DFT results

GGA-PBEsol predicts that RuSn2 (space group I4/mcm) has a DOS within ~0.4 eV of EF of 0.681 states/eV per atom.
GGA-PBEsol gives tetragonal Ba2BrInO3 (space group No. 129) (under biaxial strain of +2% in the (001) plane, other dimensions fixed) (remark: without LO-TO splitting) a highest phonon wavenumber at q = 0 (without LO–TO splitting) of 570 cm-1.
DD-RSH-CAM predicts that chalcopyrite ZnSiAs2 (space group I-42d) has a theoretical minimum vertical band gap of 1.726 eV. In the lab, ZnSiAs2 (I-42d) shows a smallest direct gap of 2.12 eV (chalcopyrite, 300 K, A transition, pseudodirect material).
HSE06 predicts that orthorhombic AgScZr2 (space group No. 25) has a theoretical bandgap energy of 0.00 eV.
r2SCAN+D3(BJ) predicts that trigonal CdF2 (space group No. 156) (remark: without LO-TO splitting) has a highest phonon wavenumber at q = 0 (without LO–TO splitting) of 333 cm-1. Experiment gives CdF2 (Fm-3m) a highest zone-centre phonon of 315 cm⁻¹ (300 K, Raman scattering).
SCAN predicts that tetragonal O4PtS (space group No. 82) has an electron effective mass m* of 3.66 m₀.
r²SCAN predicts that AgAu3Br3I (space group Cm) has a theoretical bandgap energy of 2.48 eV.
PET-OMAD-S (machine-learned potential) predicts that rhombohedral CuGePS (space group No. 160) has a c44 of 34.37 GPa, a Voigt-Reuss-Hill Poisson ratio ν_VRH of 0.310, an isotropic aggregate VP of 5.456 km s⁻¹, a vt (polycrystal) of 2.862 km s⁻¹ and a ΘD (elastic) of 360.7 K.
r²SCAN predicts that monoclinic Cu2S3SiTeZn (space group No. 8) has a cell parameter a of 7.720 Å, a b of 7.565 Å, a cell length c of 6.613 Å, a density of 4.650 g cm⁻³, an average nearest-neighbor distance ⟨dNN⟩ of 2.262 Å and a conventional unit cell angle β of 124.7 deg.
PET-OMAD-S (machine-learned potential) predicts that tetragonal C4N2Nb3Ti3 (space group No. 99) has a formation energy per atom of -1.08 eV atom⁻¹.
SCAN predicts that TaGe (space group I41md) has a formation energy per atom of -0.03 eV atom⁻¹.
rMS-RPBEl predicts that Ba2Sr2Zn (space group P4/mmm) has a formation energy per atom of -0.02 eV atom⁻¹.
GGA-PBEsol predicts that orthorhombic NbPd (space group No. 51) has a formation energy per atom of -0.30 eV atom⁻¹.
rev-vdW-DF2 predicts that tetragonal Ga2NbSb2Zr (space group No. 99) has a DOS within ~0.2 eV of EF of 0.618 states/eV per atom.
AM05 gives tetragonal AuPd3 (space group No. 139) a volume of 15.1 Å^3/atom.
r²SCAN predicts that trigonal Pb2SSe2Sn (space group No. 164) (under biaxial strain of +2% in the (10-10) plane, other dimensions fixed) has a lowest q = 0 optical phonon frequency ν_opt (minus sign if imaginary) of -57.77 cm-1.